Co5NiTi4 (P4/mmm, #123), biaxially strained by -1% in the (110) plane by DFT (PBEsol) → volume 12 Å³/atom
ordered Na0.5Li0.5Cl (P4/mmm, #123) by DFT (PBEsol) → lattice constant a 3.804 Å, lattice constant c 5.376 Å, density 2.152 g/cm³, mean distance to the nearest neighbour 2.688 Å
NbN (niobium nitride) (Fm-3m, #225) by r2SCAN meta-GGA → Poisson's ratio (Hill average) 0.330, longitudinal speed of sound in a polycrystal 7.704 km/s, transverse speed of sound in a polycrystal 3.883 km/s, elastic Debye temperature 587.7 K; vs measured: Poisson's ratio = 0.26 (sound velocity), Debye temperature = 363 K (calorimetric, heat capacity); NbN (hexagonal epsilon-NbN, P63/mmc): longitudinal speed of sound = 8.77 km/s (ceramic, 300 K, ultrasonic interferometry), transverse speed of sound = 4.91 km/s (ceramic, 300 K, ultrasonic interferometry)
CaMg2Sb2 (P-3m1, #164), same cell size and shape as CaMg2Bi2 by DFT (PBEsol) (remark: without LO-TO splitting) → top optical phonon 233 cm-1
CGeSi (P3m1, #156) by DFT-LDA → density of states within about 0.2 eV of the Fermi level 0.182 states/eV per atom
CdGeH2O4 (Pm, #6) by SevenNet-l3i5 (machine-learned potential) → volume 9 Å³/atom
VMn5Co4 (P4/mmm) by PET-OMat-S (machine-learned potential) (remark: without LO-TO splitting) → top optical phonon 296 cm-1
ordered Hf0.25Zr0.75Se2 (R-3m, #166) by DFT (PBE) → energy of formation -1.1 eV/atom
Sb2V2P3Cl3 (Pmm2), at 2 GPa by DFT (PBEsol) → lattice constant a 3.324 Å, lattice constant b 8.925 Å, lattice constant c 6.915 Å, density 4.409 g/cm³, mean distance to the nearest neighbour 2.359 Å, shortest distance from Sb to its first shell of neighbours 2.633 Å
GdO3Y (P3m1, #156), -1% uniaxial deformation along [1-100] by PET-OMat-S+D3(BJ) (machine-learned potential) → volume 14 Å³/atom
AgK5Te3 (P-62m, #189) by PET-MAD-S 1.6 (machine-learned potential) → volume 44 Å³/atom
GeSi3 (P2/m) by DFT (PBEsol) → shortest distance from Ge to its first shell of neighbours 2.387 Å, longest distance from Ge to its first shell of neighbours 2.441 Å
AlSe (aluminum monoselenide), isolated sheet, same cell size and shape as GaSe by DFT (PBEsol) → mean electron mass 0.49 m_e
BiSb (bismuth antimonide) (P4/mmm, #123), P4/mmm symmetry prior to optimization by WC → density of states within about 0.2 eV of the Fermi level 0.579 states/eV per atom
CuNb (P-6m2, #187) by MACE-MPA-0 (machine-learned potential) → lowest optical phonon at the zone centre (negative if imaginary) 75.71 cm⁻¹
CoHfNiSi2 (I-4m2, #119), ε_biax = +1.5% in the (100) plane, all other strains zero by DFT-LDA → net moment 0.0 μB/atom
Se4SnV, isolated sheet by DFT (PBE) → work function 5.3 eV
InGaZnO4 (R3m) by mBJ → calculated smallest direct gap 2.767 eV; vs measured: InGaZnO4 (R-3m): band gap = 3.27 eV (powder, optical gap)
ordered Ga0.5Al0.5Bi (P3m1, #156), biaxially strained by +2% in the (0001) plane by WC → calculated band gap 0.0 eV
Zr2Fe (I4/mcm), +1.5% uniaxial strain along [100] by PET-OMat-S (machine-learned potential) → lowest optical phonon at the zone centre (negative if imaginary) 84.82 cm⁻¹
ordered Ba0.5Sr0.5Al4 (Cmmm, #65), -0.8% uniaxial deformation along [100] by HSE06 hybrid DFT → calculated band gap 0.0 eV
BaTiS3 (barium titanium sulfide) (R3m, #160) by SCAN → hole mass (harmonic mean over directions) 0.535 m_e, shear modulus (Hill average) 34.47 GPa, Young's modulus (Hill average) 88.70 GPa, energy relative to the Amm2 structure -1.19 meV/atom, Poisson's ratio (Hill average) 0.287
Mn4O8TiV (P1, #1) by r2SCAN meta-GGA → largest spin moment on one atom 4.500 μB
BrGaS, isolated sheet by HSE06 hybrid DFT → ionization energy 6.8 eV